Task: estimate the DFT (PBEsol) result for Co<sub>2</sub>NbSb in Fm-3m.
Answer: enthalpy of formation -0.05 eV/atom

Task: estimate the r2SCAN+D3(BJ) result for ordered SnS<sub>1.2</sub>Te<sub>0.8</sub> in P3m1 (-1.6% biaxial strain in the (0001) plane) (remark: doubtful).
Answer: strain energy 4.991 meV/atom

Task: estimate the MACE-MPA-0 (machine-learned potential) result for Ti2ZrGeO8 in I-42m.
Answer: enthalpy of formation -2.85 eV/atom

Task: estimate the AM05 result for ZnSr<sub>2</sub>Ba<sub>2</sub> in I4/mmm.
Answer: calculated energy band gap 0.00 eV

Q: What does DFT (PBEsol) give for VAg<sub>3</sub>Sc<sub>3</sub>S<sub>8</sub> in R-3m (remark: without LO-TO splitting)?
A: The highest optical phonon frequency at Γ is 323 1/cm.

Q: What does PET-OMAD-S (machine-learned potential) give for Sn4GeTe5 in I4/mmm?
A: The lowest Γ-point phonon frequency excluding acoustic modes (imaginary reported as negative) is -79.83 1/cm.

Task: estimate the r2SCAN meta-GGA result for CoScC<sub>2</sub> in Amm2.
Answer: B<sub>0</sub> 193 GPa

Q: What does r2SCAN meta-GGA give for Ga<sub>4</sub>Pb<sub>4</sub>GeS<sub>12</sub> in P-42<sub>1</sub>c (+2.4% biaxial strain in the (001) plane)?
A: The mean atomic volume is 24.9 Å³/atom.
Experiment gives unstrained Ga4Pb4GeS12 (P-421c) a volume of 23.43 Å³/atom (293 K, diffraction).

Q: What does DFT-LDA give for C<sub>14</sub>H<sub>8</sub>N<sub>2</sub>Se<sub>3</sub> in Pca2<sub>1</sub> (at 4 GPa)?
A: The direction-averaged hole mass m<sub>h</sub> (harmonic mean) is 3.766 m_e.

Q: What does DFT (PBEsol) give for AuPd<sub>4</sub>Tb in F-43m?
A: The electronic DOS in a window of about ±0.2 eV centered on the Fermi energy is 1.741 states/eV per atom, the electron spin polarization in an energy window around E<sub>F</sub> is -67.66 % and the largest single-site spin moment (m<sub>max</sub>) is 5.848 Bohr magnetons.

Q: What does r2SCAN meta-GGA give for CoRu<sub>6</sub>Si<sub>7</sub> in P4/mmm?
A: The mean atomic volume is 12.1 Å³/atom.

Task: estimate the r2SCAN meta-GGA result for NbYSe<sub>4</sub> in I4<sub>1</sub>/a (at 6 GPa).
Answer: mean atomic volume 24.3 Å³/atom